{"compound": "Pt₇Sb", "space_group": "No. 225", "method": "PBEsol", "ρ_calc [g/cm3]": 19.72, "average distance from each atom to its closest neighbor [Å]": 2.808, "cell parameter a [Å]": 7.943, "mean bond length between the Sb site and its 12 nearest neighbours [Å]": 2.808}
{"compound": "IrCuAl2", "space_group": "P4/mmm", "method": "PBEsol", "ρ_calc [g/cm3]": 9.735, "average distance from each atom to its closest neighbor [Å]": 2.580, "cell parameter a [Å]": 4.251, "c lattice constant [Å]": 2.924, "mean bond length between the Ir site and its 12 nearest neighbours [Å]": 2.708}
{"compound": "ordered AlP₀.₅Sb₀.₅", "space_group": "No. 160", "method": "PBEsol", "ρ_calc [g/cm3]": 3.484, "average distance from each atom to its closest neighbor [Å]": 2.450, "cell parameter a [Å]": 4.106, "c lattice constant [Å]": 20.25, "mean bond length between the Sb site and its 4 nearest neighbours [Å]": 2.608}
{"compound": "face-centered cubic Rh", "method": "PBEsol", "ρ_calc [g/cm3]": 12.62, "average distance from each atom to its closest neighbor [Å]": 2.675, "cell parameter a [Å]": 3.783, "mean bond length between the Rh site and its 12 nearest neighbours [Å]": 2.675, "measured": "density = 12.4 g/cm³ (fcc, 293 K), a = 3.8 Å (fcc)"}
{"compound": "ordered WGe₀.₅Si₀.₅", "space_group": "No. 187", "method": "PBEsol", "ρ_calc [g/cm3]": 12.85, "average distance from each atom to its closest neighbor [Å]": 2.515, "cell parameter a [Å]": 3.139, "c lattice constant [Å]": 7.093, "mean bond length between the Ge site and its 6 nearest neighbours [Å]": 2.576}
{"compound": "Sc₄Cu₃Au", "space_group": "No. 229", "method": "r2SCAN", "ρ_calc [g/cm3]": 6.646, "average distance from each atom to its closest neighbor [Å]": 2.845, "cell parameter a [Å]": 6.570, "average nearest-neighbor distance around Au (CN = 8) [Å]": 2.845, "average nearest-neighbor distance around Cu (CN = 8) [Å]": 2.845}
{"compound": "CuRh₃", "space_group": "No. 221", "method": "PBEsol", "ρ_calc [g/cm3]": 11.79, "average distance from each atom to its closest neighbor [Å]": 2.646, "cell parameter a [Å]": 3.743, "average nearest-neighbor distance around Rh (CN = 12) [Å]": 2.646, "average nearest-neighbor distance around Cu (CN = 12) [Å]": 2.646}
{"compound": "B2 YIr", "space_group": "No. 221", "method": "PBEsol", "ρ_calc [g/cm3]": 12.05, "average distance from each atom to its closest neighbor [Å]": 2.930, "cell parameter a [Å]": 3.384, "mean bond length between the Y site and its 8 nearest neighbours [Å]": 2.930, "measured": "a = 3.4 Å (diffraction)"}
{"compound": "Co2P", "space_group": "Fm-3m", "method": "PBEsol", "ρ_calc [g/cm3]": 7.500, "average distance from each atom to its closest neighbor [Å]": 2.204, "cell parameter a [Å]": 5.089, "mean bond length between the Co site and its 4 nearest neighbours [Å]": 2.204, "measured": "Co2P (Pnma): density = 7.55 g/cm³ (theoretical density)"}
{"compound": "AuCu3-type LaBi₃", "method": "PBEsol", "ρ_calc [g/cm3]": 10.56, "average distance from each atom to its closest neighbor [Å]": 3.492, "cell parameter a [Å]": 4.938, "mean bond length between the La site and its 12 nearest neighbours [Å]": 3.492, "measured": "a = 4.99 Å"}
{"compound": "CaCu5-type LaCu₅", "space_group": "No. 191", "method": "PBEsol", "ρ_calc [g/cm3]": 8.315, "average distance from each atom to its closest neighbor [Å]": 2.578, "cell parameter a [Å]": 5.094, "c lattice constant [Å]": 4.058, "mean bond length between the La site and its 18 nearest neighbours [Å]": 3.151, "measured": "a = 5.17, c = 4.12 Å (Zn5Ca type)"}
{"compound": "VSb₂", "space_group": "No. 140", "method": "PBEsol", "ρ_calc [g/cm3]": 8.361, "average distance from each atom to its closest neighbor [Å]": 2.796, "cell parameter a [Å]": 6.515, "c lattice constant [Å]": 5.510, "mean bond length between the V site and its 10 nearest neighbours [Å]": 2.805, "measured": "a = 6.55, c = 5.63 Å (CuAl2 type)"}
{"compound": "Ga₃N₂As", "space_group": "No. 156", "method": "PBEsol", "ρ_calc [g/cm3]": 5.895, "average distance from each atom to its closest neighbor [Å]": 2.028, "cell parameter a [Å]": 3.413, "c lattice constant [Å]": 8.717, "average distance from the Ga site to its first coordination shell [Å]": 2.023}
{"compound": "ZrWN", "space_group": "No. 156", "method": "PBEsol", "ρ_calc [g/cm3]": 11.67, "average distance from each atom to its closest neighbor [Å]": 2.153, "cell parameter a [Å]": 3.131, "c lattice constant [Å]": 4.843, "mean bond length between the N site and its 6 nearest neighbours [Å]": 2.171}
{"compound": "Li₄Zn₄PN₃", "space_group": "No. 215", "method": "PBEsol", "ρ_calc [g/cm3]": 4.576, "average distance from each atom to its closest neighbor [Å]": 2.180, "cell parameter a [Å]": 5.085, "average nearest-neighbor distance around P (CN = 8) [Å]": 2.304, "average nearest-neighbor distance around N (CN = 8) [Å]": 2.170}
{"compound": "CuAl₂", "space_group": "No. 123", "method": "PBEsol", "ρ_calc [g/cm3]": 4.110, "average distance from each atom to its closest neighbor [Å]": 2.489, "cell parameter a [Å]": 4.081, "c lattice constant [Å]": 2.850, "mean bond length between the Cu site and its 10 nearest neighbours [Å]": 2.561, "measured": "CuAl2 (θ, I4/mcm): density = 4.36 g/cm³"}